First-principles data

compound  space group  system  expt.  theory  remark  result
monoclinic BiScS3  P21/m  -  -  r2SCAN+rVV10  with spin-orbit coupling  energy relative to competing phases 53 meV atom⁻¹
Bi4W2O11Te  P2/c  -  -  r2SCANh  -  total magnetic moment per atom 0.0 μ_B/atom
hexagonal AlTe  P63/mmc  -  -  r2SCAN+rVV10  -  total magnetic moment per atom 0.0 μ_B/atom
anatase TiO2  -  temperature: 300  TiO2 (I41/amd): thermal conductivity 4.3 W/(m K) (film, 345 nm, along c, 295 K, time-domain thermoreflectance)  HSE06 hybrid DFT  -  lattice part of the thermal conductivity parallel to c at 300 K (Boltzmann transport theory, HSE06 hybrid DFT) 6.31 W/(m·K)
hexagonal Lu5Sn3O  P63/mcm  -  -  r2SCAN+rVV10  -  ρ 10.43 g/cc; energy relative to competing phases 15 meV atom⁻¹; atomisation energy per atom 5.37 eV/atom; electronic DOS g(EF) 0.30 per eV per atom
orthorhombic CdGe2Se  Pmm2  -  -  HSE06 hybrid DFT  -  total magnetic moment per atom 0.0 μ_B/atom
triclinic Ge4WO11(100) slab  P-1  -  -  r2SCAN meta-GGA  -  surface formation energy 0.6 J/m²
BaCa2LaIr  P4/mmm  -  -  r2SCAN, from the optical spectrum  -  Drude plasma energy ħω_p 2.56 eV
orthorhombic RhPO4  Cmcm  -  -  r2SCAN meta-GGA  -  Fröhlich αe 0.97; Fröhlich polaron binding energy for electrons 96.5 meV; Fröhlich polaron coupling constant αh of valence-band holes 1.23; large-polaron binding energy Ep (holes) 123.5 meV; m_pol* (large hole polaron) 2.321 m0; average LO phonon energy 99 meV
GeSe2  I41/acd  -  GeSe2 (amorphous, glass): optical gap 2.24 eV (approximate)  HSE06+D3  -  theoretical E_gap 2.5 eV
monoclinic HfZrCl8  Cc  -  -  HSE06 hybrid DFT  -  theoretical Eg^dir 4.14 eV; theoretical band gap with SOC 4.12 eV
tetragonal K5Ni2O4F  I4/mmm  -  -  r2SCAN+U  -  total magnetic moment per atom 0.0 μ_B/atom
pyrite-type RuS2  Pa-3  temperature: 600, bands: hse06, doping: 21  -  r2SCAN's bands fitted to HSE06's (with spin-orbit coupling)  -  HSE06+SOC band gap of the bands used (negative for band overlap) 1.92 eV
tetragonal Ta9B8  I-4m2  -  -  r2SCAN meta-GGA  -  shear elastic modulus 205 GPa; Young's modulus 498 GPa
orthorhombic Bi2O2S  Pnnm  gap: HSE06, wavelength: 248, period: 100, width: 30, height: 150  -  an index that was given by hand  a lower bound, with an index that was given by hand  wire-grid polarizer extinction ratio at 248 nm 66.1 dB
orthorhombic NdAsSe  Amm2  -  -  r2SCAN+rVV10  -  ρ 6.78 g/cc; energy relative to competing phases 10 meV atom⁻¹